K2FeP2S6 (P21/c): theory against experiment

Volume. Calculations give 24.59 Å³/atom with r²SCAN. Measurements give 24.28 Å³/atom (diffraction).